Calculated properties

formula  symmetry  method  remark  mean atomic volume [Å³ per atom]  measured
AlGaAs2  Cm  MACE-MPA-0 (machine-learned potential)  -  23.6  -
CsRb2Sn3Br9  P-3m1  DFT (PBE)  -  40.6  -
NaScHgCd  P4mm  PET-OMat-S (machine-learned potential)  -  24.0  -
Cd$_{2}$HfSiO$_{6}$  Cm  revPBE  -  11.7  -
Hf3N4  Fd-3m  DFT (PBE)  -  13.4  Hf3N4 (I-43d): volume 10.75 Å³/atom (diffraction)
SrMn$_{2}$As$_{2}$  P$\bar{3}$m1  SevenNet-0 (machine-learned potential)  not the ground state  21.0  -
TaGeSi  I4mm  r²SCAN+SOC  -  15.3  -
CsAgO  I4/mmm  PBE+D3(BJ)  -  27.1  volume 26.96 Å³/atom (diffraction)
GeC3Si12  Pm  DFT (PBEsol)  -  16.1  -
Cs$_{2}$PbGeI$_{6}$  P4/m  DFT (PBE)  -  47.1  -
TiSn$_{3}$S$_{4}$Se$_{4}$  C2/m  PET-OMAD-S (machine-learned potential)  -  23.7  -
Na$_{3}$Ag$_{2}$Cl$_{5}$  Immm  PET-OMat-S (machine-learned potential)  -  22.6  -